Calculated properties

Formula  Symmetry  Theory  Result  experiment
Rb₃CrV₂O₈  P3̄m1, No. 164  r2SCAN+U  net spin moment 0.0 μ_B/atom  -
Li3Sr2US6  C2/m  r²SCAN  E_above_hull 16 meV atom⁻¹; E_coh per atom 4.50 eV atom⁻¹; density ρ 3.78 g/cm³; formation energy per atom including spin-orbit coupling -1.878 eV atom⁻¹  -
SrZn2N2  C2/m  HSE06  calculated energy band gap 1.6 eV  SrZn2N2 (P-3m1): band gap = 1.6 eV (powder)
C₄H₅AgN₄O₃  P2₁, No. 4  r2SCAN+rVV10  heat of formation -0.2 eV atom⁻¹  -
Ba₂S₃  Cm, No. 8  HSE06  calculated minimum direct band gap 2.99 eV; calculated band gap with SOC 2.91 eV  -
CoPdPt  C2/m  r²SCAN  Bader partial charge averaged over Co sites 0.57 e; Bader partial charge averaged over Pd sites -0.09 e; Bader partial charge averaged over Pt sites -0.47 e  -
C₁₅H₉NO₄  P1̄, No. 2  r2SCAN+rVV10 shifted to the HSE06 gap  refractive index in the long-wavelength limit 2.04; optical dielectric constant 4.15; n(589 nm) 2.41; long-wavelength refractive-index anisotropy 0.916; birefringence (λ = 589 nm) 1.627; direct absorption onset at α = 1 μm⁻¹ 2.37 eV  -
Y₄Rh₃Si  Pmm2, No. 25  r²SCAN  atomic volume 22 A^3/atom  -
CaCuTeO₅  C2/c, No. 15  r²SCAN  density ρ 5.17 g/cm³  -
C6H8CdN6O6  P21/c  r2SCAN with spin–orbit coupling  r²SCAN energy gap with spin-orbit interaction 4.55 eV  -
ZrCo₆Al₅  Cmmm, No. 65  r²SCAN  Zr 4d PDOS at EF (states/eV/Zr atom) 0.21; Co 3d PDOS at EF (states/eV/Co atom) 0.29; Al 3p PDOS at EF (states/eV/Al atom) 0.13  -
NaBi₂NbO₆  P2₁/c, No. 14  r²SCAN  calculated energy band gap 2.8 eV  -